Computed values

With DFT-PBEsol, we obtain for rhombohedral Ni3SeO6 (space group R3) (remark: not the ground state; without LO-TO splitting) a highest Γ-point phonon frequency of 552 cm^-1. With MS2, we obtain for orthorhombic AgAuS (space group Cmcm) a calculated Eg of 0.50 eV. With DFT-PBE, we obtain for tetragonal ordered Ba0.5Ca0.5FeO3 (space group P4/mmm) a ρ of 5.478 g/cm³, a mean nearest-neighbor separation of 2.077 Å, a lattice parameter along the a axis of 3.888 Å, a cell length c of 7.723 Å and an average distance from the Ba site to its 12 nearest neighbors of 2.805 Å. With DFT-PBEsol, we obtain for cubic YB6 (space group Pm-3m) a cell volume per atom of 9.7 Å³ per atom. With DFT-PBEsol, we obtain for orthorhombic ZnGeN2 (space group Pna21) a hole eff. mass (directional harmonic avg.) of 0.465 mₑ. With DFT-PBE, we obtain for trigonal RbAu3O2 (space group P-3m1) a ρ of 7.278 g/cm³, a mean nearest-neighbor separation of 2.341 Å, a lattice parameter along the a axis of 6.147 Å, a cell length c of 4.938 Å and an average distance from the Au site to its 2 nearest neighbors of 2.041 Å. Calculations on 2H-SiC (space group P63mc) (started as wurtzite) with DFT-PBE yield a cell volume per atom of 10.5 Å³ per atom. When it is measured, the volume is 10.34 Å³/atom (diffraction). With DFT (LDA), we obtain for a two-dimensional (2D) nanosheet of TiOCl (+1.2% biaxial strain in its plane) a DOS within ~0.2 eV of EF of 0.483 states/eV per atom, an energy relative to the unstrained structure of 2.344 meV atom⁻¹ and an average in-plane stress σ2D (+ tensile, − compressive) of 1.644 N/m. With PET-OMAD-S (machine-learned potential), we obtain for monoclinic Nb3AsP2 (space group Cm) (Cm order with 42% unlike pairs) (remark: without LO-TO splitting) a highest Γ-point phonon frequency of 391 cm^-1. Calculations on tetragonal ordered InP0.5As0.5 (space group P-4m2) (at 1 GPa) with hybrid DFT (HSE06) yield a calculated Eg of 0.54 eV. With revPBE, we obtain for orthorhombic TiTaSi4 (space group F222) a DOS within ~0.2 eV of EF of 0.262 states/eV per atom. Calculations on monoclinic ordered NiGe0.25Si0.75 (space group Pm) with DFT-PBE yield a cell volume per atom of 12.6 Å³ per atom. Calculations on tetragonal Ba2PbSnO6 (space group P4/mmm) (+1% biaxial strain in the (001) plane) with DFT (r2SCAN) yield a lattice parameter along the a axis of 4.257 Å, a cell length c of 8.398 Å, a ρ of 7.600 g/cm³, a mean nearest-neighbor separation of 2.264 Å, a minimum first-shell distance around Pb of 2.129 Å and a longest Pb–neighbour distance in the first coordination sphere of 2.172 Å. Calculations on monoclinic InScAl2O6 (space group P21/c) (+1% biaxial strain in the (001) plane, other dimensions held) with hybrid DFT (HSE06) yield a calculated minimum direct band gap of 3.295 eV. Calculations on orthorhombic TaWCN (space group Pmm2) with PET-MAD-S 1.6 (machine-learned potential) yield an enthalpy of formation of -0.59 eV per atom. Calculations on tetragonal Li3PS4 (space group I-42m) (-1% uniaxial strain along [110]) with RPBE+D3 yield a calculated Eg of 2.90 eV. With HSE06@PBE, we obtain for monoclinic InGaO3 (space group Cm) (-1.6% uniaxial strain along [001]) a calculated minimum direct band gap of 2.985 eV. As measured, unstrained InGaO3 (β-Ga2O3 type, C2/m) has a band gap of 3.3 eV (approximate). With DFT-PBEsol, we obtain for orthorhombic Ti2CN (space group Pmmn) (+1.6% uniaxial strain along [100]) a lattice parameter along the a axis of 3.052 Å, a lattice constant b of 4.234 Å, a cell length c of 5.999 Å, a ρ of 5.217 g/cm³, a mean nearest-neighbor separation of 2.117 Å and a minimum first-shell distance around N of 2.117 Å. Calculations on tetragonal MgTiO3 (space group P4mm) with hybrid DFT (HSE06) yield a calculated minimum direct band gap of 4.970 eV. Experimentally, MgTiO3 (geikielite, R-3) has a band gap of 3.7 eV. With DFT-PBE, we obtain for triclinic ordered Ge0.5Sn0.25Si0.25O2 (space group P1) (-0.75% biaxial strain in the (001) plane) a calculated minimum direct band gap of 3.426 eV. Calculations on Ag3In3Bi2 (space group Pm) (at 4.5 GPa) with DFT (r2SCAN) yield a DOS within ~0.2 eV of EF of 0.354 states/eV per atom. Calculations on fcc Ir with DFT (r2SCAN) yield a cell volume per atom of 14.3 Å³ per atom. Experiment gives it a volume of 14.15 Å³/atom (diffraction). Calculations on cubic CSiO4 (space group F-43m) with DFT-PBEsol (remark: without LO-TO splitting) yield a highest Γ-point phonon frequency of 1304 cm^-1. Calculations on tetragonal RuNiAl2 (space group P4/mmm) (+1.5% biaxial strain in the (001) plane) with DFT-PBEsol yield a DOS within ~0.2 eV of EF of 0.344 states/eV per atom, an average electron speed at the Fermi level of 5.354 10⁵ m/s, an energy relative to the unstrained structure of 5.794 meV atom⁻¹ and a mean biaxial stress (tension positive) of 4.897 GPa. Calculations on trigonal ordered In0.75Ga0.25Te (space group P3m1) with DFT (r2SCAN) yield a calculated Eg of 0.39 eV. With DFT-PBE, we obtain for rhombohedral Sm2Cr17C3 (space group R-3m) a lattice parameter along the a axis of 8.767 Å and a cell length c of 12.60 Å. Calculations on tetragonal CaSnGe2 (space group P4/mmm) with PET-OMAD-S (machine-learned potential) yield a lowest zone-centre optic mode frequency (negative when imaginary) of -60.55 cm^-1. With DFT-PBEsol, we obtain for SnSb2O6 (space group R3) (R3 order with 80% unlike pairs) a calculated Eg of 1.35 eV. Calculations on orthorhombic Y2Sc3Al2N7 (space group Imm2) with PET-MAD-S 1.6+D3(BJ) (machine-learned potential) yield an enthalpy of formation of -1.86 eV per atom. Calculations on Hf5Al2C3 (space group R-3m) (+1% biaxial strain in the (0001) plane) with PET-OMAD-S (machine-learned potential) yield a cell volume per atom of 15.7 Å³ per atom. Calculations on tetragonal HfGeO4 (space group I-4m2) with DFT-PBE yield a bulk elastic modulus of 172 GPa. When HfGeO4 (I41/a) is measured, the bulk modulus is 242 GPa. With DFT (r2SCAN), we obtain for CuAu-ordered In0.5Ga0.5Sb (space group P-4m2) a lowest zone-centre optic mode frequency (negative when imaginary) of 44.65 cm^-1.